Calculated properties

Within MEAM (force field), NiFe (space group Cmmm) is found to have an atomic volume of 11.5 Å³/atom. In the lab, NiFe (P4/mmm) shows a volume of 11.49 Å³/atom (diffraction).